| Compound | Space group | System | Theory | Remark | Result | observed |
|---|---|---|---|---|---|---|
| InGaAl2O6 | C2/m | - | r2SCAN+rVV10 | - | ΔHf -2.6 eV atom⁻¹ | - |
| C6H5N3 | Pna21 | - | DFT-r2SCAN | - | density 1.32 g/cc; energy relative to the most stable decomposition products 175 meV per atom; atomization energy per atom 5.12 eV atom⁻¹ | - |
| monoclinic HfO2 | P21/c | Ti on Hf's site | the study of a defect (r2SCAN, along one configuration coordinate) | - | full width at half height of the defect luminescence band at 300 K 0.64 eV; Huang–Rhys parameter S of the defect center 12.4 | - |
| SrAl2O4 | P21 | - | DD-RSH-CAM with spin-orbit coupling | - | offset of the lowest direct gap above the band gap calculated with DD-RSH-CAM 0.11 eV | - |
| CuIn2AsTe2 | I-4m2 | - | a search for surface states (r2SCAN+rVV10) | a narrow gap among heavy atoms, without spin-orbit coupling | calculated extension of empty surface states into the gap from the conduction band edge 0.00 eV; calculated band gap narrowing due to occupied surface states 0.00 eV; calculated total in-gap energy width of surface states 0.00 eV | - |
| NaRh2O4 | Pnma | - | DFT-r2SCAN | - | density 6.64 g/cc; energy relative to the most stable decomposition products -27 meV per atom; atomization energy per atom 4.53 eV atom⁻¹; N(EF) 0.16 per eV per atom | - |
| Ca2ZrO4(110) surface | P4122 | - | DFT-r2SCAN | - | ΔE_ads of undissociated H2 at the r²SCAN level -0.13 eV | - |
| MgPd5Si | P4/mmm | - | DFT-r2SCAN | - | cell volume per atom 15 Å³/atom | - |
| NbWSi(112) surface | Pnma | - | DFT-r2SCAN | - | vacuum work function 4.5 eV | - |
| ordered Hf1.5Zr0.5N | C2/m | Ni_i | DFT-r2SCAN | - | Ni binding energy (one added atom) -1.00 eV; volume change on inserting one Ni atom 12.5 Å^3; difference in total cell magnetic moment (with minus without one interstitial Ni atom) 0.00 μB | - |
| pyrochlore Lu2V2O7 | Fd-3m | - | DFT-r2SCAN | - | maximum atomic magnetic moment μ_max 0.83 μB; net magnetization 0.19 T; absolute value of the spin polarization at EF 100 %; energy gain of the FM state over the most stable alternative spin configuration 9 meV per magnetic atom | ordered moment = 0.95 μB (powder, for V, 5 K, SQUID saturation moment per V), net moment = 0.176 μB/atom (at 5 K, by magnetisation measurements, on a polycrystal) |
| CaAl2Se4 | Fddd | - | DFT-HSE06 | - | cell volume per atom 25 Å³/atom | - |
| NaAgTe | F-43m | no spin | r2SCAN+rVV10 | - | cell volume per atom 25 Å³/atom | - |
| CsK2(20-21) surface | P63/mmc | - | r2SCAN+rVV10 | - | E_surf 0.1 J/m² | - |
| AgSn2Te3 | P-3m1 | - | r2SCAN+rVV10 | - | ΔHf -0.2 eV atom⁻¹ | - |
| CuSnF6 | P-1 | face: (1 1 1) | r2SCAN+rVV10 | - | γ_(111) for the most stable termination 0.49 J/m² | - |